AlCHfNb [P3̄m1, no. 164], P-3m1 order with 17% unlike pairs; PBE; volume: 15.6 Å³ per atom
tantalum(V) oxide [Cmmm, no. 65], started as P2/m; RPBE; volume: 14.4 Å³ per atom [measured: Ta2O5 (Pmmm): volume 12.73 Å³/atom (diffraction)]